| Crystal | Symmetry | Case | Theory | Calculated band gap [eV] | experimental value |
|---|---|---|---|---|---|
| La3Mg3Pd2Ru | No. 189 | - | r2SCAN+rVV10 | 0.00 | - |
| Co2Ti5 | No. 15 | at 5 gigapascals | HSEsol | 0.00 | - |
| Ag2CdSSiTe3 | No. 8 | - | revPBE0 | 1.79 | - |
| SrAlBr6 | Fm-3m | - | HSE06 | 0.00 | - |
| Cr3Si-type triniobium aluminide | - | at 1.5 gigapascals | PBEsol | 0.00 | Nb3Al (Pm-3n) at ambient pressure: band gap = 0 eV (a metal, no gap) |
| Be4GeOs | No. 216 | - | HSE06 | 0.00 | - |
| O6Pb2SnZr | No. 123 | - | GW (G₀W₀@HSE06) | 3.38 | - |
| Mo2NbSe4Te2 | No. 187 | - | HSE12 | 0.00 | - |
| AlCu2InO4 | No. 166 | constrained to the Cu2InGaO4 lattice | HSE06 | 1.91 | - |
| AlLaOSe2 | No. 129 | - | r2SCAN | 1.68 | - |
| HfSTe5Zr2 | No. 8 | (001) plane strained biaxially by +0.5% | vdW-DF3-opt1 | 0.00 | - |
| Ba3O4Pb | No. 38 | - | HSE06 | 2.73 | - |
| C8H10N2O3 | No. 9 | at 8 gigapascals | HSE06+D3(BJ) | 3.17 | - |
| Al3Pt2 | No. 164 | under uniaxial strain of +2% in the [11-20] direction, other dimensions fixed | HSE12s | 0.00 | - |
| BaO6PtTe | No. 149 | - | PBEsol | 2.11 | - |
| RhTa | No. 129 | - | PBEsol+DMFT | 0.00 | RhTa (phase not stated): band gap = 0 eV (a metal, no gap) |